{"compound": "Cu3FeZr4", "space_group": "P4/mmm", "method": "DFT (r2SCAN)", "remark": "doubtful", "formation energy [eV/atom]": -0.11}
{"compound": "Al2In5Sb7", "space_group": "P1", "method": "optB86b-vdW", "calculated gap between filled and empty levels [eV]": 0.000}
{"compound": "Li4MgCdCo2N4", "space_group": "Pm", "method": "DFT (r2SCAN)", "remark": "not the ground state", "formation energy [eV/atom]": -0.23}
{"compound": "Li3O4Ta", "space_group": "I-43m", "observed": "Li3O4Ta (alloy, Fm-3m): band gap = 4.65 eV", "method": "PBEsol+SOC", "calculated widest gap near the Fermi level [eV]": 4.380, "calculated gap between filled and empty levels [eV]": 4.380}
{"compound": "Pd5Zn4Al", "space_group": "P4/mmm", "method": "HSE12s", "calculated band gap [eV]": 0.00}
{"compound": "Cm3CdO4", "space_group": "R-3m", "system": "neutral Cm at the Cd position (CmCd), vs. pure elements, 32 atoms/cell", "method": "DFT (PBEsol)", "formation energy [eV]": -3.88}
{"compound": "MgMn2O8", "space_group": "P-3m1", "system": "two-dimensional (2D) nanosheet, 2-layer-thick film", "method": "rVV10", "ionization potential [eV]": 8.48}
{"compound": "Cd2SSe", "space_group": "Pmmn", "system": "(100) facet, d_slab = 5.8 Å", "method": "SevenNet-l3i5 (machine-learned potential)", "surface energy [J/m2]": 0.62}
{"compound": "Se2TeZn3", "space_group": "P3m1", "system": "neutral Te on the Se site (TeSe) (site 1 of 2), vs. pure elements, 24 atoms/cell", "method": "PBEsol+D3(BJ)", "remark": "doubtful: it includes the strain energy of another functional's geometry", "formation energy [eV]": 0.61}
{"compound": "ScHf2Rh4Zn", "space_group": "R-3m", "system": "(10-10) surface, 3.9 Å film", "method": "HSE12s", "calculated band gap [eV]": 0.00}
{"compound": "Y2CuO4", "space_group": "Cmce", "system": "(110) surface, 7.4 Å film", "method": "DFT (PBEsol)", "work function [eV]": 4.49}
{"compound": "PdZn8", "space_group": "I4/mmm", "system": "(110) facet, d_slab = 11.5 Å", "method": "DFT (PBEsol)", "work function [eV]": 4.43}
{"compound": "Se2Te3Y6", "space_group": "C2/m", "system": "P at the Se position (PSe), 1 in every 6 substituted", "method": "r2SCAN+SOC", "density of states within about 0.4 eV of the Fermi level [states/eV per atom]": 0.567}
{"compound": "FeTaTe2", "space_group": "P3m1", "system": "two-dimensional (2D) nanosheet, 3-layer-thick film", "method": "r2SCAN+rVV10", "magnetic moment [μB/atom]": 0.25}
{"compound": "Ag2Ga4Sc3", "space_group": "C2/m", "system": "(001) facet, d_slab = 7.3 Å", "method": "DFT (r2SCAN)", "surface energy [J/m2]": 1.17}
{"compound": "AsMg2Ni3", "space_group": "P6_3/mmc", "system": "Ag at the Mg position (AgMg), 1 in every 12 substituted", "method": "r2SCAN+SOC", "density of states within about 0.4 eV of the Fermi level [states/eV per atom]": 0.501}
{"compound": "Nb3Sb2Te5", "space_group": "I-43m", "system": "Sn at the Sb position (SnSb), 1 in every 8 substituted", "method": "DFT (PBEsol)", "remark": "doubtful", "substitution energy [eV]": 0.64}
{"compound": "N5Nb2Ta3", "space_group": "P-6m2", "system": "C at the N position (CN) (next to 6 Nb), 6.67% C substitution", "method": "hybrid DFT (HSE06)", "density of states within about 0.4 eV of the Fermi level [states/eV per atom]": 0.161}
{"compound": "B2Fe2Ni", "space_group": "P4/mbm", "system": "Al at the Fe position (AlFe), 1 in every 16 substituted", "method": "DFT (PBEsol)", "lattice constant a [Å]": 5.295, "lattice constant c [Å]": 2.968, "mean distance from the doped site to its 6 nearest neighbours [Å]": 2.252, "change in volume per atom [%]": 0.929}
{"compound": "beta-O2Pt", "space_group": "Pnnm", "method": "DFT (PBEsol)", "volume [Å³/atom]": 10.7}
{"compound": "SiP", "system": "neutral P-on-Si antisite in a sheet, 64-atom cell", "method": "r2SCAN+D3(BJ)", "calculated widest gap near the Fermi level [eV]": 1.644, "calculated gap between filled and empty levels [eV]": 0.000}
{"compound": "Cl6Cs2Se", "space_group": "Fm-3m", "system": "(110) facet, d_slab = 3.6 Å", "method": "DFT (r2SCAN)", "electron affinity [eV]": 3.62}
{"compound": "Mg2Y3Au3Zn", "space_group": "Amm2", "method": "r2SCAN+SOC", "remark": "doubtful: it includes the strain energy of another functional's geometry", "formation energy [eV/atom]": -0.79}
{"compound": "PbSn2S2Se", "space_group": "Cmc21", "method": "HISS", "calculated band gap [eV]": 1.33}